Computed values

## Ca$_{2}$AgAuAs$_{2}$ (space group P-6m2), (11-20) surface plane, 4.4-Å-thick slab
HSE results
electron affinity: 3.21 eV

## Ba$_{2}$Sn$_{3}$O$_{8}$ (space group C2/m)
N12 results
hole effective mass m$_{h}$* harmonically averaged over directions: 2.325 m₀

## silicon diphosphate (space group P2$_{1}$/c), neutral oxygen monovacancy (site 3 of 4), cell size N$_{atoms}$ = 40
HSE results
remark: doubtful: the result may have an error that comes from the set-up or the analysis
mean radial displacement of the defect's first coordination shell (positive outward): -0.124 Å

## Sr$_{2}$CaO$_{3}$ (space group P-3m1), (10-10) surface plane, 6.1-Å-thick slab
HSE results
theoretical smallest valence-to-conduction band gap at the same k-point: 2.661 eV

## Ti$_{2}$RhC (space group R-3m), (11-20) surface plane, 4.4-Å-thick slab
HSE12 results
workfunction: 3.53 eV

## Rb$_{2}$TeSe$_{2}$ (space group Cmc2$_{1}$), (110) surface plane, 19.0-Å-thick slab
MACE-MPA-0+D3(BJ) (machine-learned potential) results
E$_{surf}$: 0.32 J m-2

## ErAgW$_{2}$O$_{8}$ (space group C2/m)
r²SCAN results
remark: doubtful: the cell isn't fully relaxed
highest spin moment of any atom: 2.919 Bohr magnetons

## CaWF$_{6}$ (space group Fm-3m)
GGA-PBEsol results
V/N: 18.4 Å^3/atom

## NbRu$_{2}$Li (space group Fm-3m)
GGA-PBEsol results
DOS near E$_{F}$ (about ±0.4 eV): 0.773 states/eV per atom

## Y$_{8}$C$_{3}$N (space group R-3m)
optB86b-vdW results
DOS near E$_{F}$ (about ±0.4 eV): 0.809 states/eV per atom

## BiGaTeO6 (space group P312), (11-20) surface, 10.4 Å film
r²SCAN results
theoretical smallest valence-to-conduction band gap at the same k-point: 2.693 eV
experiment: bulk BiGaTeO6 (P312): band gap 3.49 eV (298 K, UV-vis diffuse reflectance)

## TaWMo$_{3}$ (space group Cm), (010) surface plane, 8.9-Å-thick slab
r²SCAN results
avg. NN distance r$_{NN}$: 2.665 Å
slab thickness d between the centres of the outermost atoms: 6.754 Å
shortest interatomic distance d$_{min}$: 2.639 Å

## Ba$_{3}$MoO$_{6}$ (space group C2/m), (010) surface plane, 12.1-Å-thick slab
GGA-PBEsol results
remark: doubtful: the cells may differ in a second way, such as a distortion that only some of them made, so their differences needn't come from the stated change
electron affinity: 2.27 eV

## HfTi6Sn4 (space group R-3m), (10-11) surface, 14.3 Å film
r²SCAN results
E$_{surf}$: 1.70 J m-2

## MgScIr$_{2}$Ga$_{2}$, slab cut parallel to the (11-20) plane, approx. thickness 9 Å, In instead of the outermost Ga
HISS results
workfunction: 4.32 eV

## Ba$_{2}$MgF$_{6}$ (space group I4/mmm), (100) surface plane, 6.0-Å-thick slab
optPBE-vdW results
ionization potential: 7.92 eV